RhFe, (110) surface slab, thickness ≈ 8 Å, Mg substituted for the outermost Fe by DFT (PBEsol) => net magnetic moment 1.11 μB per atom
B3 AlAs by MS2 => volume 23.0 Å³ per atom [measured: volume = 22.67 Å³/atom (diffraction)]
B33 ZrNi [Cmcm] by MACE-MPA-0 (machine-learned potential) => formation energy -0.45 eV per atom [measured: formation enthalpy = -101 kJ/mol (give or take 0.016, by direct synthesis calorimetry)]
tetragonal SnPbO<sub>2</sub> [P4mm], nanosheet, 3-layer by DFT-LDA (remark: doubtful) => electron affinity 5.54 eV
cubic Fe<sub>2</sub>AlSi [Fm-3m], (110) slab, 5.9 Å thick film by DFT (PBE) (remark: doubtful: it includes the strain energy of another functional's geometry) => surface energy 2.22 J/m²
monoclinic SnGeSi<sub>2</sub>O<sub>8</sub> [C2] by DFT (PBE) (remark: doubtful: it includes the strain energy of another functional's geometry) => formation energy -2.10 eV per atom
tetragonal Ag<sub>2</sub>GdLi [P4/mmm] by WC => density of states within about 0.4 eV of the Fermi level 1.026 states/eV per atom, spin polarisation near the Fermi level -39.64 %, largest spin moment on one atom 7.085 μB
trigonal Ga<sub>2</sub>Co<sub>6</sub>NbHfTa<sub>2</sub> [P3m1] by MACE-MPA-0 (machine-learned potential) => volume 13.5 Å³ per atom
monoclinic Bi<sub>2</sub>Sb<sub>2</sub>Se<sub>3</sub>STe<sub>2</sub> [Pm] by PBE+D3(BJ) => formation energy -0.26 eV per atom
trigonal Sr<sub>2</sub>H<sub>3</sub>I [P-3m1], (11-20) slab, 10.6 Å thick film by hybrid DFT (HSE06) => electron affinity 1.05 eV
cubic Os<sub>4</sub>LaAs<sub>12</sub> [Im-3], point defect Os<sub>As</sub>[0], 34-atom supercell by DFT (r2SCAN) => density of states within about 0.4 eV of the Fermi level 0.188 states/eV per atom
TaVB4 [Immm] by DFT (PBE) => formation energy -0.68 eV per atom
Li2GeO3 [Cmc21] by DFT (r2SCAN) => calculated smallest direct gap 4.580 eV [measured: optical gap = 6.0 eV]
O3-ScNaO<sub>2</sub>, point defect Mg<sub>Sc</sub>, substituted fraction x = 1/7 by DFT (PBEsol) (remark: doubtful: the moment doesn't fit the electron count, so bands are partly filled on this k-mesh) => calculated widest gap near the Fermi level 4.225 eV, calculated gap between filled and empty levels 0.000 eV
SnPtS2Se2 [Pm] by PET-OMat-S+D3(BJ) (machine-learned potential) => volume 21.1 Å³ per atom
rhombohedral Zn<sub>3</sub>Cd<sub>2</sub>S<sub>3</sub>Se<sub>2</sub> [R3m], (11-20) slab, 3.9 Å thick film by DFT-LDA => mean distance to the nearest neighbour 2.286 Å, distance between the film's outermost nuclei 2.866 Å, shortest distance between two atoms 2.214 Å
L10 ZnPd [P4/mmm], (101) slab, 4.4 Å thick film by DFT-LDA => density of states within about 0.2 eV of the Fermi level 0.324 states/eV per atom
trigonal TaSiC<sub>2</sub> [P3m1] by DFT (r2SCAN) => density of states within about 0.4 eV of the Fermi level 0.263 states/eV per atom
monoclinic Ge<sub>2</sub>Sb<sub>2</sub>Te<sub>5</sub> [Cm] by MACE-MPA-0 (machine-learned potential) => volume 32.5 Å³ per atom
t-ZrO<sub>2</sub> by DFT-LDA => volume 10.8 Å³ per atom [measured: volume = 11.16 Å³/atom (diffraction)]
orthorhombic TiHfSi<sub>2</sub> [Pmn2<sub>1</sub>], (100) slab, 7.4 Å thick film by PET-MAD-S 1.6 (machine-learned potential) => surface energy 2.03 J/m²
rhombohedral ReNa<sub>2</sub>I<sub>6</sub> [R-3], nanosheet, 2-layer by rev-vdW-DF2 => mean distance to the nearest neighbour 2.840 Å, height between the outermost atoms 9.747 Å, mean spacing of the layers 6.480 Å
TaNb, (100) film, about 10 Å thick ({100} on the underlying cubic axes), with Hf for the outermost Nb by DFT (PBEsol) (remark: doubtful) => density of states within about 0.2 eV of the Fermi level 0.957 states/eV per atom
tetragonal Ni<sub>2</sub>PdCo<sub>2</sub> [I4mm], (110) slab, 3.5 Å thick film by DFT (r2SCAN) => net magnetic moment 1.18 μB per atom